Calculated properties

| Crystal | Space group | Case | Theory | Remark | Result | measured |
|---|---|---|---|---|---|---|
| Sc4PAsBi2 | P2/m | -3% biaxial strain in the (010) plane | WC | - | average DOS within approximately ±0.2 eV of the Fermi level 0.254 states/eV per atom | - |
| intermetallic CaSn₃ | Pm-3m | - | LDA | doubtful | average DOS within approximately ±0.2 eV of the Fermi level 0.396 states/eV per atom; average vF 5.137 10⁵ m/s | - |
| intermetallic TaCo₂Al | Fm-3m | - | r2SCAN+SOC | - | average DOS within approximately ±0.2 eV of the Fermi level 0.204 states/eV per atom; largest local magnetic moment (spin contribution) 1.150 μB; highest atom-resolved orbital moment mL in absolute value 0.046 μB | ordered moment 0.75 μB (for Co) |
| intermetallic NbRu₂Ni | P4/mmm | under biaxial strain of -3.6% in the (100) plane | OFR2 | - | average DOS within approximately ±0.2 eV of the Fermi level 0.839 states/eV per atom; average vF 4.203 10⁵ m/s | - |
| AlB2-type B₂W | - | - | LDA | - | average DOS within approximately ±0.2 eV of the Fermi level 0.466 states/eV per atom; average vF 7.312 10⁵ m/s | - |
| CuSe (copper selenide) | R3m | - | r²SCAN | - | average DOS within approximately ±0.2 eV of the Fermi level 0.775 states/eV per atom | - |
| ordered BaZnGe₀.₅Sn₀.₅ | P-6m2 | - | LAK | - | average DOS within approximately ±0.2 eV of the Fermi level 0.209 states/eV per atom | - |
| intermetallic Rh₅Cu₃ | Cmmm | using the Pt₅Cu₃ cell parameters | GAM | - | average DOS within approximately ±0.2 eV of the Fermi level 1.696 states/eV per atom | - |
| W2MoO6 | P-31m | - | LAK | - | average DOS within approximately ±0.2 eV of the Fermi level 0.392 states/eV per atom | - |
| Cu2Bi | P63/mmc | - | HSE | - | average DOS within approximately ±0.2 eV of the Fermi level 0.285 states/eV per atom | - |
| intermetallic Y₃Ni₂Ag₃ | P-62m | under biaxial strain of +1% in the (0001) plane | GGA-PBEsol | doubtful: the average over energy may be far from the value at the Fermi level itself, and can even change the other way | average DOS within approximately ±0.2 eV of the Fermi level 0.721 states/eV per atom | - |
| Ga3BN3P | Cm | - | GGA-PBEsol | - | average DOS within approximately ±0.2 eV of the Fermi level 0.047 states/eV per atom | - |
| intermetallic Au₂Al | P6₃/mmc | - | r²SCAN | - | average DOS within approximately ±0.2 eV of the Fermi level 0.220 states/eV per atom | - |
| Cu₂SnTe₃ (copper tin telluride) | Imm2 | - | v2-sregTM | - | average DOS within approximately ±0.2 eV of the Fermi level 0.103 states/eV per atom | - |
| NbCdI₄ (niobium cadmium iodide) | C2/m | - | BEEF-vdW | - | average DOS within approximately ±0.2 eV of the Fermi level 0.778 states/eV per atom | - |
| intermetallic BaYPt₄ | F-43m | - | PBEsol+SOC | - | average DOS within approximately ±0.2 eV of the Fermi level 0.724 states/eV per atom | - |
| YSc₂As₃ (yttrium scandium arsenide) | I4/mmm | - | GGA-PBEsol | - | average DOS within approximately ±0.2 eV of the Fermi level 0.131 states/eV per atom | - |
| Sn3Be2Se3Te2 | R3m | at 4 GPa | MS-PBEl | - | average DOS within approximately ±0.2 eV of the Fermi level 0.239 states/eV per atom | - |
| Ta₃WB₃ (tantalum tungsten boride) | R3m | - | GGA-PBEsol | - | average DOS within approximately ±0.2 eV of the Fermi level 0.429 states/eV per atom | - |
| cubic perovskite O₃SrTa | Pm-3m | under biaxial strain of +3% in the (110) plane | HSE | - | average DOS within approximately ±0.2 eV of the Fermi level 0.197 states/eV per atom; E_strained − E_unstrained 22.75 meV/atom; average in-plane stress (tensile positive) 8.941 GPa | - |
| YSc₂S₃ (yttrium scandium sulfide) | P-3m1 | -3% strain along the [11-20] axis, no transverse cell relaxation | r²SCAN | - | average DOS within approximately ±0.2 eV of the Fermi level 0.454 states/eV per atom; E_strained − E_unstrained 10.03 meV/atom; applied uniaxial stress (σ > 0 for tension) -5.699 GPa | - |
| intermetallic UGa₂ | P6/mmm | - | r²SCAN | doubtful: the cell's symmetry or starting geometry may have kept it from a lower structure | average DOS within approximately ±0.2 eV of the Fermi level 0.806 states/eV per atom; average vF 4.087 10⁵ m/s; spin polarization near the Fermi level 29.54 %; largest local magnetic moment (spin contribution) 2.688 μB | ordered moment 3 μB (for U, neutron diffraction) |
| NbS₂Se₂Sn | C2/m | under +1.5% shear between [010] and [001] | r2SCAN-L | - | average DOS within approximately ±0.2 eV of the Fermi level 0.441 states/eV per atom | - |
| Zr₃O (zirconium oxide) | P6₃22 | under biaxial strain of -0.5% in the (0001) plane | TASK | - | average DOS within approximately ±0.2 eV of the Fermi level 0.541 states/eV per atom | - |